{"compound": "orthorhombic Ca₂GaAl", "space_group": "Cmcm", "method": "HSE12s", "calculated band-gap energy [eV]": 0.00}
{"compound": "orthorhombic Au₆LiAg", "space_group": "Cmmm", "system": "[010] axis strained uniaxially by -1.5%", "method": "HSE06", "calculated band-gap energy [eV]": 0.00}
{"compound": "cubic perovskite BaNbO₃", "space_group": "Pm3̄m", "system": "at 10 GPa", "method": "HSEsol", "calculated band-gap energy [eV]": 0.00}
{"compound": "tetragonal MgCu₂SiS₄", "space_group": "I4̄2m", "method": "WC", "calculated band-gap energy [eV]": 1.49, "measured": "MgCu2SiS4 (Pmn21): band gap = 3.2 eV (powder, UV/Vis/NIR diffuse reflectance)"}